First-principles data

With r2SCAN, we obtain for stannite Cu2CdSnTe4 a calculated band gap of 0.16 eV.
With PBEsol+D3, we obtain for Au3Cu3P2S8 [P1] a calculated band gap of 1.53 eV.
When Sc2O3 (Ia-3) at ambient pressure is measured, the band gap is 6.0 eV (approximate). Calculations on B-type Sc2O3 [C2/m] (at 1.5 GPa) with HSE06 yield a calculated band gap of 5.27 eV.
Calculations on ScSiSe3 [R-3, #148] (+4.5% biaxial strain in the (0001) plane, other dimensions held) with r²SCANh yield a calculated band gap of 2.20 eV.
Calculations on RaMoF6 [R-3m, #166] (-1% biaxial strain in the (11-20) plane) with r2SCAN yield a calculated band gap of 0.64 eV.
Calculations on BaPdZn3 [Pm-3m, #221] (at 4 GPa) with HSEsol yield a calculated band gap of 0.00 eV.
Calculations on NiLi2Mn2O6 [R3, #146] with HSE06 yield a calculated band gap of 3.22 eV.
With DD-RSH-CAM, we obtain for MgCdTe2 [P-4m2, #115] a calculated band gap of 2.65 eV.
In experiments on Ba2IrO4 (I4/mmm), the band gap is 0.11 eV (film, 295 K, optical absorption edge). Calculations on Ba2IrO4 [I4/mmm] (on the lattice of Sr2IrO4) with BEEF-vdW yield a calculated band gap of 0.00 eV.
With PBEsol, we obtain for Sc2GaZn [Fm-3m, #225] a calculated band gap of 0.00 eV.
With rev-vdW-DF2, we obtain for CaS2C2O6H6 [R-3, #148] a calculated band gap of 4.69 eV.
Measurements on Ni3Sn (P63/mmc) at ambient pressure find a band gap of 0 eV (a metal, no gap). Calculations on high-temperature cubic Ni3Sn (at 16 GPa) with HSE06 yield a calculated band gap of 0.00 eV.